Calculated properties

## BAlSb2 (R3m), neutral Al vacancy defect, 28-atom cell
LDA results
density of states within about 0.4 eV of the Fermi energy: 0.203 states/eV per atom

## GaInO3 (R32)
PBE+D3(BJ) results
calculated maximum bandgap in the neighbourhood of the Fermi energy: 1.616 eV
calculated electronic gap between occupied and empty levels: 1.616 eV
expt.: GaInO3 (β-Ga2O3 type, C2/m): band gap 3.3 eV (approximate)

## SnGeSeTe (R3m), I substituting for Te, 1 in 7
r2SCAN results
remark: doubtful: it includes the strain energy of another functional's geometry
energy of substitution: 0.66 eV

## AlGaO3 (R32), neutral Ga vacancy defect, 40-atom cell, from the pure elements
PBE results
E_f: 8.33 eV

## Ag3BO3 (R-3c), Ag-site Hg, 1 in 12
PBE results
remark: doubtful
unit cell dimension c: 14.33 Å

## Ca3NbO4 (Pm-3m)
r2SCAN results
remark: doubtful
density of states within about 0.4 eV of the Fermi energy: 0.407 states/eV per atom

## TiWC2 (R-3m), neutral W on the Ti site, 28-atom cell, from the pure elements
LAK results
remark: doubtful: it includes the strain energy of another functional's geometry
E_f: 3.02 eV

## GeSi3C3Sn (R3m), (11-20) surface plane, 6.7 Å film
PBE results
electron affinity: 4.20 eV

## CsLaNF (R3m)
PBE results
remark: without LO-TO splitting
maximum zone-center phonon frequency (no LO-TO splitting): 400 cm⁻¹

## ZnMg3Ge4Te12 (Pm)
PBEsol results
mean Mg–neighbor distance (5 nearest neighbors): 2.879 Å
mean Zn–neighbor distance (5 nearest neighbors): 2.953 Å

## Al2SeS (P-6m2), neutral Al vacancy (next to 1 Al and 3 Se), 32-atom cell
r²SCAN+D3(BJ) results
remark: doubtful: the moment doesn't fit the electron count, so bands are partly filled on this k-mesh
net spin magnetization integrated over the cell: 0.556 Bohr magnetons
highest spin magnetic moment among all atomic sites: 0.024 Bohr magnetons

## MoCrO6 (Pm)
LDA+U results
remark: doubtful: it relaxed to a cell whose proportions differ from the given one's by over 8%
m_e*: 1.40 m_e

## BaZrO3 (Cmmm), Nb substituting for Zr, under +1.2% of biaxial strain in the (110) plane, 25% Nb
PBE results
calculated maximum bandgap in the neighbourhood of the Fermi energy: 2.675 eV
calculated electronic gap between occupied and empty levels: 0.000 eV
expt.: undoped BaZrO3 (cubic perovskite, Pm-3m): band gap 4.74 eV (UV-visible transmittance)

## WSSe, S-site Bi in a sheet, 1 in 12
HSE06 results
remark: doubtful
net spin magnetization integrated over the cell: 1 Bohr magnetons

## Sn2SSe (Pmn21), (100) surface plane, 8.2 Å film
HSE06 results
calculated E_gap: 1.50 eV

## Ti4ZrN5 (Immm)
MACE-MPA-0 (machine-learned potential) results
polycrystalline shear modulus in the Voigt-Reuss-Hill approximation: 139.2 GPa
E_VRH: 351.3 GPa
Poisson's ratio from the Hill-averaged bulk and shear moduli: 0.262
isotropic aggregate V_P: 8.659 km s⁻¹
speed of sound (shear waves, polycrystal): 4.915 km s⁻¹
elastic Debye temperature θ_D: 751.0 K

## Ge5Si (Imm2), Si-site B, 11.1% B
PBE results
lattice parameter a: 4.006 Å
b-axis length: 12.06 Å
unit cell dimension c: 5.688 Å
average nearest-neighbor distance at the 4-coordinate dopant site: 2.170 Å
relative variation of the volume per atom: -1.623 %

## InTe (I4/mcm), (101) surface plane, 5.4 Å film
HSEsol results
electron affinity: 4.01 eV

## AlInPAs (R3m)
LDA results
lattice parameter a: 4.052 Å
unit cell dimension c: 19.77 Å

## Al3ScC3 (P63/mmc), Al-site Si (4-fold site), 1 in 18
PBEsol results
energy of substitution: 0.17 eV

## VTiO4 (Cmmm)
LAK results
total magnetic moment per atom: 0.17 μB/atom

## SnPtCdLi (F-43m), (110) surface plane, 9.2 Å film
WC results
WF: 4.00 eV

## HfOS (P213), (001) surface plane, 8.5 Å film
PBEsol results
electron affinity: 3.08 eV

## Ga2In4Se5S (Cm), atomically thin sheet, 2 layers
LDA results
remark: doubtful
electron affinity: 4.73 eV

## Al2PAs (R3m), (11-20) surface plane, 7.9 Å film
r2SCAN results
ionization potential (IP): 5.83 eV

## ScAlN2 (P4/mmm), (110) surface, 6.5 Å film
PBE results
ionization potential (IP): 3.63 eV

## NiCu6 (C2/m), (100) surface, 12.4 Å film
MACE-MPA-0 (machine-learned potential) results
E_surf: 1.48 J/m2

## D019 GaTi3 (P63/mmc), neutral Ga vacancy defect, 24-atom cell, Ti-rich
LDA results
remark: doubtful: it includes the strain energy of another functional's geometry
E_f: 3.07 eV

## Si5Ge3 (P1)
PET-OMAD-S (machine-learned potential) results
volume: 18.9 Å³/atom

## HgGa (P213), (001) surface plane, 11.4 Å film
LDA results
WF: 4.52 eV

## Ta2O5 (Cm), neutral O vacancy defect (site 11 of 11), 42-atom cell, Ta-rich
r2SCAN results
E_f: 0.60 eV

## Ca2Pb3Sb3 (P-4m2)
r2SCAN results
density of states within about 0.4 eV of the Fermi energy: 0.522 states/eV per atom